| crystal | symmetry | system | theory | volume per atom [Å³/atom] | experiment |
|---|---|---|---|---|---|
| MgHg2CdTe4 | I-42m, No. 121 | - | r²SCAN+rVV10 | 34.4 | - |
| Tl5GeS4 | C2/m, No. 12 | - | vdW-DF3-opt2 | 30.0 | - |
| KTiOF3 | R3 | - | HSE06 | 20.9 | - |
| alpha-PbBiVO5 | - | - | r2SCAN | 15.9 | - |
| GdNbO4 | I41/amd, No. 141 | - | r2SCAN | 15.0 | - |
| Rh6Au2Zn6Te | P-4m2, No. 115 | - | r2SCAN | 15.2 | - |
| W5Si3 | P4/nmm, No. 129 | - | r2SCAN | 14.5 | - |
| MgCo2O4 | Fd-3m | - | r²SCAN+U | 9.4 | - |
| LiTlCa2O4 | I4/mmm | - | r²SCAN+rVV10 | 12.9 | - |
| Zn3AsTe2 | Cmc21, No. 36 | - | r²SCAN+rVV10 | 25.7 | - |
| ScGeSb | P4/nmm, No. 129 | - | r2SCAN | 21.4 | - |
| SrLa2Ni2B2ON2 | I4/mmm | - | r²SCAN+rVV10 | 13.8 | - |
| RhIr8HgAl8 | P4/nmm, No. 129 | - | r2SCAN | 13.9 | - |
| Mg6Zr21C26 | Fm-3m, No. 225 | - | r2SCAN | 13.2 | - |
| Ta3NbS6 | P6322, No. 182 | - | r²SCAN+rVV10 | 18.2 | - |
| BaCaHfO4 | Cmcm | - | HSE06 | 15.0 | - |
| CuFeS2 | Pna21 | - | r2SCAN | 18.0 | CuFeS2 (I-42d): volume = 18.22 Å³/atom (diffraction) |
| LiCa7La16Sn8O48 | P-1, No. 2 | - | HSE06 | 14.2 | - |
| CuSc7O12 | R3, No. 146 | - | r2SCAN | 11.4 | - |
| Ti2NbWC4 | I-4m2, No. 119 | - | r2SCAN | 10.4 | - |
| Sn5V6O24 | R3, No. 146 | - | r2SCAN | 16.1 | - |
| Li20Al4H7F25 | R3, No. 146 | - | r2SCAN | 9.5 | - |
| Cu3(BO3)2 | P-1, No. 2 | - | r²SCAN+U+rVV10 | 9.9 | - |
| Tl2Mg15Be15S32 | P2 | no spin | r²SCANh | 18.8 | - |
| TlAgCd2Se2S2 | Fmm2, No. 42 | - | r2SCAN | 27.2 | - |
| NaZr3C2O2 | R-3m, No. 166 | - | r2SCAN | 12.7 | - |
| LaRuSi3 | I4mm, No. 107 | - | r2SCAN | 18.1 | - |
| L12 MnPt3 | Pm-3m | - | r2SCAN | 14.9 | volume = 14.83 Å³/atom (diffraction) |
| TaPt5Al | P4/mmm, No. 123 | - | r2SCAN | 15.8 | - |
| WMnCo2 | Fm-3m, No. 225 | - | r2SCAN | 12.7 | - |
| ZrTl | Cmcm | - | r2SCAN | 23.4 | - |
| double perovskite La2MnTiO6 | - | - | r²SCAN+U | 12.8 | - |